Computed values

hexagonal BaNaP (P-62m, hexagonal)
functional: r2SCAN+rVV10
atomic volume: 28.1 Å³/atom
expt.: volume = 28.37 Å³/atom (diffraction)

orthorhombic antimony selenoiodide (Pnma, orthorhombic)
functional: r2SCAN+rVV10
atomic volume: 33.9 Å³/atom
expt.: volume = 31.15 Å³/atom (diffraction)